Calculated properties

Calculations on ordered Zr0.5Ti0.5WSi2 in Pmm2 (at 16 GPa) with PET-OMat-S (machine-learned potential) yield a cell volume per atom of 14.4 Å3/atom. Calculations on MoSeTe in P-6m2 (+3.6% biaxial strain parallel to (0001), zero out-of-plane strain) with GW (G₀W₀@LDA) (remark: doubtful: the step to a band edge, which was taken from another method's bands, may not hold here) yield a calculated electronic band gap of 0.48 eV. Calculations on GeSi5 in I-4m2 (at 4 GPa) with AM05 yield a cell volume per atom of 19.9 Å3/atom. With PBE+D3(BJ), we obtain for LiInO2 in P4/nmm (+1.5% biaxial strain parallel to (001), zero out-of-plane strain) (remark: without LO-TO splitting) a top zone-centre optical mode of 684 cm⁻¹. Calculations on GeSi2 in I-4m2 (uniaxial ε_[001] = +2%, ε_⊥ = 0) with GFN1-xTB (tight binding) (remark: without LO-TO splitting) yield a top zone-centre optical mode of 416 cm⁻¹. Calculations on GaB2N2Sb in Cm with SCAN yield a calculated electronic band gap of 0.22 eV. Experiment gives unstrained TiO2 (anatase, I41/amd) a smallest direct gap of 3.5 eV. Calculations on TiO2 in P21/c (at the lattice parameters of HfO2) with HSE06+D3(BJ)-ATM yield a calculated minimum direct band gap of 4.034 eV. Measurements on NaNbO3 (R-3) find a = 5.335, c = 15.611 Å (diffraction). Measurements on NaNbO3 (orthorhombic, Pbcm) find a density of 4.55 g/cm³. Calculations on ilmenite-type NaNbO3 in R-3 with DFT (PBEsol) yield an a of 5.327 Å, a unit-cell parameter c of 15.58 Å, a ρ of 4.264 g/cm^3 and a mean nearest-neighbour distance of 1.984 Å. In experiments on FeNi3 (Pm-3m), the volume is 11.14 Å³/atom (diffraction). Calculations on L12 FeNi3 in Pm-3m with optB88-vdW yield a cell volume per atom of 11.0 Å3/atom. With r2SCAN meta-GGA, we obtain for A15 V3Si in Pm-3n a N(E) within ~0.2 eV of E_F of 1.442 states/eV per atom. Calculations on CdS in P63mc (at the lattice parameters of CdSe) with DFT (PBEsol) yield a mean nearest-neighbour distance of 2.627 Å and a ⟨d_NN⟩ (S site, 4-fold coordination) of 2.630 Å. Calculations on ordered Ge0.375Si0.625 in Pmm2 with PET-OMat-S (machine-learned potential) yield a Debye temperature (elastic) of 468.2 K. Calculations on EuRhAu2Si2 in Cmmm with PBE+U yield an a of 6.132 Å, a lattice parameter b of 9.396 Å and a unit-cell parameter c of 3.918 Å. In the lab, SnO2 (P42/mnm) shows a band gap of 3.6 eV (bulk). With PW91+SOC, we obtain for SnO2 in P6222 a calculated minimum direct band gap of 2.080 eV. With AM05, we obtain for γ-TiAl in P4/mmm a N(E) within ~0.2 eV of E_F of 0.904 states/eV per atom, a Fermi velocity averaged over the Fermi surface of 3.725 10⁵ m/s and an energy relative to the CuPt-type phase of -225.2 meV atom⁻¹. Measurements on AlTaO4 (C2/m) at ambient pressure find a volume of 11.73 Å³/atom (diffraction). With DFT (PBEsol), we obtain for AlTaO4 in Cmmm (at 9 GPa) a cell volume per atom of 10.0 Å3/atom. Calculations on Y2Al3N5 in Immm with DFT (PBEsol) yield a minimum optical phonon frequency ω_min at the Γ point (imaginary modes negative) of -247.3 cm⁻¹. With DFT (PBE), we obtain for ordered W0.5Mo0.5Ru3 in P-6m2 (uniaxial ε_[0001] = +2%, ε_⊥ = 0) a mean nearest-neighbour distance of 2.732 Å, a shortest Mo nearest-neighbour distance of 2.732 Å and a longest Mo–X distance (X = first-shell neighbor) of 2.749 Å. With DFT-LDA, we obtain for ordered PbZr0.5Ti0.5O3 in I4mm (uniaxial [001] strain of +0.5%) a calculated minimum direct band gap of 2.646 eV. Calculations on WVS2Te2 in P-6m2 with DFT (PBE) (remark: doubtful: it includes the strain energy of another functional's geometry) yield a formation enthalpy of -0.48 eV/atom. Calculations on Nb5S4 in I4/m with r2SCAN meta-GGA yield a ρ of 6.339 g/cm^3, a mean nearest-neighbour distance of 2.516 Å, an a of 9.657 Å, a unit-cell parameter c of 3.330 Å and a ⟨d_NN⟩ (S site, 6-fold coordination) of 2.576 Å. When YB6 (Pm-3m) is measured, the density is 3.67 g/cm³ (CaB6 type) and a = 4.1 Å (cubic). Calculations on YB6 in Pm-3m with r2SCAN meta-GGA yield a ρ of 3.734 g/cm^3, a mean nearest-neighbour distance of 1.824 Å, an a of 4.089 Å and a ⟨d_NN⟩ (Y site, 24-fold coordination) of 3.004 Å. Experimentally, GeTe (Fm-3m) has a volume of 27.16 Å³/atom (diffraction). Calculations on cubic GeTe with r2SCAN meta-GGA yield a cell volume per atom of 26.6 Å3/atom. With rSCAN, we obtain for a 2D form of ScFeCl6 a CBM depth below vacuum of 6.39 eV. With MS2, we obtain for ReAl6 in Cmcm a N(E) within ~0.4 eV of E_F of 0.216 states/eV per atom. Calculations on GaAlPAs in Pmm2 with DFT (PBEsol) yield a cell volume per atom of 21.5 Å3/atom. Calculations on LuH2 in Fm-3m (at the lattice parameters of LaH2) with DFT (PBEsol) yield an incompressibility of 15 GPa. Calculations on Sr2RuPbO6 in I4/m with MACE-MPA-0 (machine-learned potential) yield a minimum optical phonon frequency ω_min at the Γ point (imaginary modes negative) of -110.4 cm⁻¹. Calculations on SnSi3CGe3 in Pmm2 (-2.4% (001) biaxial strain) with r2SCAN meta-GGA yield an a of 3.668 Å, a lattice parameter b of 7.525 Å, a unit-cell parameter c of 5.440 Å, a ρ of 4.787 g/cm^3, a mean nearest-neighbour distance of 2.195 Å and a shortest Sn nearest-neighbour distance of 2.517 Å. In experiments on PbS0.5Se0.5 (alloy, Fm-3m), the band gap is 0.33 eV (300 K). Calculations on ordered PbS0.5Se0.5 in P-3m1 with HSE06 hybrid DFT yield a calculated electronic band gap of 1.74 eV. Calculations on MgY2Ge2 in P4/mbm with LAK yield a calculated electronic band gap of 0.00 eV. With DFT (PBEsol), we obtain for Mn3CuAu2Sn2 in Amm2 a N(E) within ~0.2 eV of E_F of 0.749 states/eV per atom, a spin polarization near the Fermi level of -35.02 % and a largest local magnetic moment (spin contribution) of 3.246 Bohr magnetons.